Calculated properties

1. Cu2Ni2Co3 (R3m): LDA (remark: doubtful: it includes the strain energy of another functional's geometry) formation enthalpy 0.07 eV atom⁻¹
2. Al4Ag8Y (C2/m), In_Al, on 1 of 8 sublattice sites: PBEsol substitution energy 0.59 eV
3. BSe (boron monoselenide) (R-3m): mTASK median of the optical transition energies 7.536 eV
4. Sr2MgSb2 (Cmc21), (100) surface, 4.7 Å film: HSE06 mean distance to the closest neighbouring atom 2.947 Å, distance between the top and bottom atomic planes of the slab 2.605 Å, separation of the closest pair of atoms 2.790 Å
5. MnW2B2 (P4/mbm), H_i^0, simulation box of 30 atoms: PBEsol (remark: not the ground state) DOS near EF (about ±0.4 eV) 0.514 states/eV per atom, spin polarization P close to the Fermi level 11.40 %, total spin magnetic moment of the cell 11.41 Bohr magnetons, maximum atom-resolved spin moment 1.744 Bohr magnetons
6. Pb2GeBr6 (P-31m), two-dimensional structure, 4L: HSE06 CBM depth below vacuum 3.71 eV
7. Al4RhYGe2 (R-3m), Rh_Ge^0, simulation box of 32 atoms: r²SCAN DOS near EF (about ±0.4 eV) 0.293 states/eV per atom
8. Fe2TiSi (Fm-3m): PBEsol theoretical bandgap energy 0.36 eV; vs measured: Fe2TiSi (full Heusler L2_1, Fm-3m): band gap 0.4 eV (film, 300 K, optical absorption)